{"compound": "BiI6Sb", "space_group": "P312", "system": "two-dimensional (2D) nanosheet, 3 layers", "method": "PBE+D3(BJ)", "E_vac − E_VBM [eV]": 6.1}
{"compound": "ordered Si0.5Ge0.5", "space_group": "Imm2", "system": "(010) face, 6.5 Å film, hydrogen-capped", "method": "HSE06", "E_vac − E_VBM [eV]": 5.0}
{"compound": "HfSSe", "space_group": "P21/m", "system": "two-dimensional (2D) nanosheet, 2 layers", "method": "rSCAN", "E_vac − E_VBM [eV]": 6.2}
{"compound": "YNbO4", "space_group": "P21", "system": "(001) surface, 15.8 Å film", "method": "PBEsol", "E_vac − E_VBM [eV]": 3.6}
{"compound": "InN", "system": "(10-10) face, 9.2 Å film", "method": "PBEsol", "E_vac − E_VBM [eV]": 5.2}
{"compound": "zinc-blende GaP", "space_group": "F-43m", "system": "(110) surface, 9.6 Å film", "method": "SCAN", "E_vac − E_VBM [eV]": 5.6, "measured": "ionisation energy 6.01 eV ((110) face)"}
{"compound": "SSn", "space_group": "Pnma", "system": "(010) face, 6.0 Å film", "method": "PBEsol", "E_vac − E_VBM [eV]": 4.9, "measured": "SSn (Pnma): ionisation energy 4.71 eV (single crystal, 300 K, XPS)"}
{"compound": "Al2As3Ga3P2", "space_group": "R3m", "system": "(11-20) face, 6.0 Å film", "method": "SCAN", "E_vac − E_VBM [eV]": 5.5}
{"compound": "tetragonal BiIO", "system": "two-dimensional (2D) nanosheet, 3 layers", "method": "PBE+D3", "E_vac − E_VBM [eV]": 6.3}
{"compound": "beta-Si3N4", "space_group": "P63/m", "system": "(0001) surface, 7.3 Å film", "method": "PW91", "E_vac − E_VBM [eV]": 5.8}
{"compound": "CN4Si2", "space_group": "Aea2", "system": "(100) face, 13.8 Å film", "method": "LDA", "E_vac − E_VBM [eV]": 6.9}
{"compound": "α-OPb", "system": "two-dimensional (2D) nanosheet, 2 layers", "method": "LDA", "E_vac − E_VBM [eV]": 4.7}
{"compound": "ordered WS1.5Se0.5", "space_group": "Pm", "system": "two-dimensional (2D) nanosheet, 1 layer", "method": "rev-vdW-DF2", "E_vac − E_VBM [eV]": 5.7}
{"compound": "AlSb", "system": "(110) face, 8.8 Å film", "method": "PBEsol+D3(BJ)", "E_vac − E_VBM [eV]": 4.9, "measured": "ionisation energy 5.22 eV (single crystal, (110) face, 2e+17 carriers per cm³, 300 K, p-type, photoemission threshold)"}
{"compound": "ZrTiO4", "space_group": "P2/c", "system": "(010) surface, 11.0 Å film", "method": "vdW-DF-cx", "E_vac − E_VBM [eV]": 5.9}
{"compound": "AlGaInP3", "space_group": "Imm2", "system": "(010) face, 4.0 Å film", "method": "optB88-vdW", "E_vac − E_VBM [eV]": 5.6}
{"compound": "O2SZn3", "space_group": "Cmc21", "system": "(110) face, 15.3 Å film", "method": "HSE06@PBE", "E_vac − E_VBM [eV]": 7.5}
{"compound": "BiSbSeTe2", "system": "two-dimensional (2D) nanosheet", "method": "r2SCAN", "E_vac − E_VBM [eV]": 5.3}
{"compound": "BBeLiO3", "space_group": "P-1", "system": "(010) face, 11.9 Å film", "method": "HSE06@PBE", "E_vac − E_VBM [eV]": 7.5}
{"compound": "BC8 C", "system": "(001) face, 6.7 Å film, hydrogen-capped", "method": "r2SCAN", "E_vac − E_VBM [eV]": 3.7}
{"compound": "GaN3Sc2", "space_group": "P-3m1", "system": "(10-10) face, 5.5 Å film", "method": "PW91", "E_vac − E_VBM [eV]": 5.2}
{"compound": "ferroelectric LiO3Ta", "space_group": "R3c", "system": "(11-20) face, 10.3 Å film", "method": "PBE", "E_vac − E_VBM [eV]": 6.9}
{"compound": "ordered GeSe0.25S0.75", "system": "two-dimensional (2D) nanosheet", "method": "HSE06", "E_vac − E_VBM [eV]": 5.1}
{"compound": "Li2Te", "system": "(111)-oriented film, about 11 Å thick, with Na for the outermost Li", "method": "HSE03", "E_vac − E_VBM [eV]": 3.2}